Compound	Symmetry	experiment	Functional	Average volume per atom [Å³ per atom]
Sr2Cu2ZnO2Se2	No. 139	-	PBEsol	16
Fe2PdMnCo5	No. 8	-	PET-OMat-S (machine-learned potential)	11
HfSnPtSe6	No. 8	-	r2SCAN+D3(BJ)-ATM	25
PdNiIn3	No. 164	-	r2SCAN+rVV10	19
Sb4O7	No. 2	-	PBEsol	14
InBi	No. 136	InBi (P4/nmm): volume = 29.88 Å³/atom (diffraction)	r2SCAN	41
Hf6FeCo2N6	No. 69	-	r2SCAN	12
alpha-CTa2	-	volume = 13.77 Å³/atom (293 K, diffraction)	PBEsol	14